Calculated properties

[rVV10] dilead trioxide (P21/c): volume = 16 Å³/atom; vs lab value: volume = 15.28 Å³/atom (diffraction)
[r2SCAN+D4] neodymium scandium oxide (Pnma): volume = 13 Å³/atom; vs lab value: volume = 12.91 Å³/atom (diffraction)